We ran HSE06 hybrid DFT on monoclinic SnCdAg2TeS2Se (Cm) and found that its theoretical band-gap energy is 0.8 eV. When rhombohedral Hf4TeS3H4Br4 (R3m) is calculated with HSE06+D3, the volume is 19 Å³/atom. When Zr3O (P-31c) is calculated with vdW-DF3-opt1, the volume is 18 Å³/atom. Measurements on Zr3O (R-3c) find a volume of 17.83 Å³/atom (diffraction). We ran TASK on Re substituting for V in scheelite-type ScVO4 (I41/a) (1 in 8) and found that its net magnetic moment of the simulation cell (spin only) is 1.996 μ_B and its max. atomic spin moment ms is 1.560 μ_B.